* rhombohedral MgNi(BO3)2 (R-3): r²SCAN+U bulk modulus 162 GPa
* tetragonal Tl2HgSnS4 (I-42m): r2SCAN meta-GGA bulk modulus 28 GPa
* monoclinic K5CuO2(O2) (Cc): r²SCAN+U bulk modulus 33 GPa
* hexagonal Hf4SiB7 (P-6m2): r2SCAN meta-GGA bulk modulus 236 GPa
* rhombohedral BeV4Se7S (R3m): r2SCAN meta-GGA bulk modulus 68 GPa
* monoclinic CaLu3AlSiO9 (P21/c): r2SCAN meta-GGA bulk modulus 139 GPa
* alpha-LiMgP: r2SCAN meta-GGA bulk modulus 57 GPa
* cubic Sr2Y6SbSe7 (Fm-3m): DFT (PBEsol) bulk modulus 72 GPa
* trigonal HfBeAs2 (P3m1): r²SCAN+rVV10 bulk modulus 87 GPa
* MoSi (P-6m2): r2SCAN meta-GGA bulk modulus 209 GPa
* Be2SiTe4 (I-42m): r²SCAN+rVV10 bulk modulus 19 GPa
* orthorhombic CdTeO3 (Pbca): r2SCAN meta-GGA bulk modulus 62 GPa
* cubic CsKHfMoN4 (P213): r2SCAN meta-GGA bulk modulus 61 GPa
* La4O4S3 (Amm2): r2SCAN meta-GGA bulk modulus 85 GPa
* orthorhombic Zn4Hf3O10 (Pmn21): r2SCAN meta-GGA bulk modulus 174 GPa
* monoclinic HoYO2(O2) (Cm): r2SCAN meta-GGA bulk modulus 156 GPa
* hexagonal Zr6Al5C9 (P63/mmc): r²SCAN+rVV10 bulk modulus 205 GPa
* rhombohedral Li2Pd2Be7B (R3m): r2SCAN meta-GGA bulk modulus 133 GPa
* orthorhombic RhBO3 (Cmcm): r2SCAN meta-GGA bulk modulus 205 GPa
* tetragonal AgI (P4/nmm): r²SCAN+rVV10 bulk modulus 18 GPa; vs lab value: AgI (P63mc): bulk modulus 24 GPa (295 K)
* orthorhombic Ag2SiS3 (Imm2): r²SCAN+rVV10 bulk modulus 62 GPa
* ZnSc8Hf6N15 (C2/m): r2SCAN meta-GGA bulk modulus 235 GPa
* tetragonal LiLuF4 (I41/amd): r2SCAN meta-GGA bulk modulus 91 GPa; vs lab value: LiLuF4 (scheelite, I41/a): bulk modulus 85 GPa (298 K, Birch-Murnaghan fit, synchrotron powder XRD)
* hexagonal Mo3O3N (P63/m): DFT (PBEsol) bulk modulus 189 GPa